crystal, symmetry, theory, volume [Å³ per atom], experiment
Ca7Pt24GeO48, Cmm2, hybrid DFT (HSE06), 11.7, -
MgHgTe2, P-4m2, r2SCAN+rVV10, 34.0, -
In26SbN27, F-43m, r2SCANh, 15.5, -
BaSnS3, Pnma, HSE06+D3, 23.4, -
LiSc2Au3, P4/mmm, DFT (r2SCAN), 17.9, -
TlBiS2, R-3m, r2SCAN+rVV10, 26.8, "volume 26.59 Å³/atom (295 K, diffraction)"
CoCu3, R-3m, DFT (r2SCAN), 11.3, -
LiPd2Cu5, Pbam, DFT (r2SCAN), 12.4, -